- InAgAu4 in #12: GGA-PBEsol K_0 143 GPa
- SnGe2SeTe2 in #156: DFT-LDA K_0 45 GPa
- Ti2AlRh in P4/mmm: GGA-PBEsol K_0 158 GPa
- MnCa2O3 in #164: GGA-PBEsol K_0 130 GPa
- HfSc2Zn in #123: GGA-PBEsol K_0 80 GPa
- Hf2CdZnMg2O8 in #44: GGA-PBEsol K_0 143 GPa
- NbAs in I41md: PET-OMAD-S (machine-learned potential) K_0 155 GPa [measured: bulk modulus 179.6 GPa (tetragonal, powder, 300 K, high-pressure XRD)]
- AlYLaMg in #216: HSE K_0 50 GPa
- MoZrSi in #189: MACE-MPA-0 (machine-learned potential) K_0 198 GPa
- Mg2KCsSb2 in #99: GGA-PBEsol K_0 19 GPa
- K4ZnSb2 in R-3m: HSE K_0 13 GPa
- ordered In0.4Ga0.6Sb in #160: PET-MAD-S 1.6 (machine-learned potential) K_0 44 GPa
- Al4IrSrSi2 in #123: PET-OMAD-S (machine-learned potential) K_0 88 GPa
- Zn4Cd4S7Se in #156: PET-OMat-S+D3(BJ) (machine-learned potential) K_0 63 GPa
- CdZn3STe3 in R3m: DFT-LDA K_0 57 GPa
- CuAuPd2 in #123: EAM (force field) K_0 165 GPa
- Co5Ti in #189: PET-OMat-S (machine-learned potential) K_0 167 GPa
- AlGa2YAs4 in #121: GGA-PBEsol K_0 62 GPa
- AlVZnO4 in #74: CHGNet 0.3.0 (machine-learned potential) K_0 142 GPa
- InCuSn in F-43m: GGA-PBEsol K_0 73 GPa
- ordered In0.2Ga0.8As in #160: PET-OMat-S (machine-learned potential) K_0 56 GPa
- Ni3MnLu2Ge4 in #21: r²SCAN (remark: doubtful: a missing or small moment may come from starting with too little spin, or none) K_0 138 GPa
- BaIn2H2 in P-3m1: GGA-PBEsol K_0 38 GPa
- Rb2AsOF5 in #107: SevenNet-l3i5 (machine-learned potential) K_0 14 GPa